Q: What does DFT-HSE06 give for Hf2MnIr2PtAl2 [P-4m2]?
A: The volume per atom is 15.3 Å³/atom.

Task: estimate the DFT-PBEsol result for yttrium copper phosphide (YCu3P2) [P-3m1].
Answer: lattice parameter a 3.928 Å and length of lattice vector c 6.482 Å

Q: What does PET-OMat-S (machine-learned potential) give for SrPdAgSi2 [I-4m2]?
A: The polycrystalline shear modulus in the Voigt-Reuss-Hill approximation is 41.95 GPa, the E_Hill is 107.7 GPa, the stiffness matrix element C11 is 138.5 GPa, the stiffness matrix element C12 is 38.99 GPa, the stiffness matrix element C13 is 62.60 GPa and the stiffness matrix element C33 is 147.8 GPa.

Q: What does revTPSS give for the (100) surface of K2ThAu2Te4 [C2/m] (8.1 Å film)?
A: The electron affinity is 3.74 eV.

Task: estimate the DFT-PBEsol result for the (110) face of Al2CO (aluminum monoxycarbide) [I-42d] (thickness t = 9.4 Å).
Answer: ionisation energy 5.07 eV

Task: estimate the DFT-PBEsol result for intermetallic YPt2Cu (100) [I4/mmm] (thickness t = 8.2 Å).
Answer: calculated VBM–CBM gap 0.00 eV

Task: estimate the DFT-r2SCAN result for Fe_Cu in intermetallic ZrNiCuAl [F-43m] (1/8 substitution) (remark: doubtful).
Answer: net spin magnetization integrated over the cell 2.465 Bohr magnetons and maximum spin magnetic moment on a single atom 2.047 Bohr magnetons

Task: estimate the r2SCAN+D3(BJ)-ATM result for Cu_In in 2H-indium arsenide (1/18 substitution).
Answer: calculated HOMO-LUMO energy gap ΔE_HL 0.000 eV

Task: estimate the DFT-r2SCAN result for the (010) face of manganese aluminum silicide (Mn2Al3Si2) [Cm] (thickness t = 6.0 Å) (remark: doubtful).
Answer: work function φ 4.34 eV

Task: estimate the r2SCAN+SOC result for Ti_Ca in calcium zinc platinum germanide (CaZnPtGe2) [I-4m2] (1/5 substitution).
Answer: electronic density of states near the Fermi level (within about 0.4 eV) 0.295 states/eV per atom

Task: estimate the vdW-DF-cx result for intermetallic IrCo5Al6 [Cmmm] (remark: doubtful: it includes the strain energy of another functional's geometry).
Answer: heat of formation -0.64 eV/atom

Q: What does DFT-HSE06 give for manganese copper oxide (Mn3CuO4) [Fmmm]?
A: The calculated VBM–CBM gap is 0.00 eV.

Q: What does HSEsol give for alpha-sodium antimony disulfide (001) (thickness t = 11.3 Å)?
A: The electron affinity is 3.83 eV.

Q: What does DFT-PBEsol give for neutral Li_i in Ag3As2O8 [P-1] (26-atom supercell, referenced to the pure elements)?
A: The defect formation enthalpy ΔH_f is -3.57 eV.

Q: What does r2SCAN+SOC give for neutral H_i in SrRh2SiAs [I4mm] (25-atom supercell)?
A: The electronic density of states near the Fermi level (within about 0.4 eV) is 0.504 states/eV per atom.

Task: estimate the HSEsol result for the (010) surface of Hf5TaC6 [C2/m] (9.7 Å film) (remark: doubtful: it includes the strain energy of another functional's geometry).
Answer: specific surface energy 3.96 J m-2

Task: estimate the PET-OMAD-S (machine-learned potential) result for Li2CaAg2As2 [R-3m] (remark: without LO-TO splitting).
Answer: ω_max(Γ) 366 cm-1

Task: estimate the DFT-HSE06 result for As_Bi in intermetallic La3CoBi [I4/mcm] (1/6 substitution).
Answer: energy of substitution 0.02 eV

Task: estimate the DFT-PBEsol result for the (10-10) surface of Sc4AgZn2Al [R-3m] (4.1 Å film).
Answer: specific surface energy 1.55 J m-2

Q: What does DFT-r2SCAN give for neutral Va_V (8-fold site) in intermetallic V3Au2 [I4/mmm] (25-atom supercell)?
A: The electronic density of states near the Fermi level (within about 0.4 eV) is 0.828 states/eV per atom.

Q: What does vdW-DF-C09 give for Ge_As in Al2PAs [P-6m2] (1/9 substitution)?
A: The electronic density of states near the Fermi level (within about 0.4 eV) is 0.213 states/eV per atom.

Task: estimate the DFT-r2SCAN result for Si8C2Sn5Ge [Amm2].
Answer: density ρ 4.451 g/cm^3, mean nearest-neighbour (NN) spacing 2.226 Å, lattice parameter a 7.872 Å, unit cell dimension b 7.787 Å, length of lattice vector c 11.14 Å and average distance d_avg from Ge to the 4 nearest atoms 2.478 Å

Task: estimate the DFT-HSE06 result for Al_Cd in Cd2Zn2SSe3 [Amm2] (1/8 substitution) (remark: doubtful: it includes the strain energy of another functional's geometry).
Answer: energy of substitution 0.67 eV

Task: estimate the DFT-PBEsol result for intermetallic Rh5Al [Cmmm].
Answer: electronic density of states near the Fermi level (within about 0.2 eV) 1.132 states/eV per atom

Q: What does DFT-r2SCAN give for the (11-20) surface of CsBr3 [R-3m] (16.0 Å film)?
A: The ionisation energy is 6.48 eV.

Q: What does DFT-r2SCAN give for Ge_As in Al3P2As [P3m1] (1/4 substitution) (remark: doubtful: the moment doesn't fit the electron count, so bands are partly filled on this k-mesh)?
A: The net spin magnetization integrated over the cell is 0.555 Bohr magnetons and the maximum spin magnetic moment on a single atom is 0.139 Bohr magnetons.

Task: estimate the r2SCAN+SOC result for neutral F_i in SnGe2Si9 [Cm] (36-atom supercell, referenced to the pure elements) (remark: doubtful: it includes the strain energy of another functional's geometry).
Answer: defect formation enthalpy ΔH_f -1.72 eV

Q: What does DFT-r2SCAN give for Pt_Ir in intermetallic Ti2CrIr [P4/mmm] (1/8 substitution)?
A: The spin polarization around the Fermi energy is -64.59 % and the maximum spin magnetic moment on a single atom is 1.666 Bohr magnetons.

Q: What does DFT-HSE06 give for the (100) face of cesium copper sulfide (CsCuS) [Cmcm] (thickness t = 5.3 Å)?
A: The calculated E_g (direct) is 2.218 eV.

Task: estimate the MS2 result for YVO4 (yttrium orthovanadate) [I41/amd].
Answer: calculated VBM–CBM gap 3.13 eV
In the lab, it shows a band gap of 3.78 eV (optical absorption).

Task: estimate the DFT-r2SCAN result for zirconium selenide (Zr3Se) [I-4].
Answer: lattice parameter a 11.10 Å, length of lattice vector c 5.393 Å, density ρ 7.047 g/cm^3, mean nearest-neighbour (NN) spacing 2.767 Å and shortest interatomic distance d_min 2.756 Å

Q: What does DFT-PBEsol give for intermetallic La3Pt2In3 [P-62m]?
A: The lowest zone-center optical phonon frequency (negative if imaginary) is 59.66 cm-1.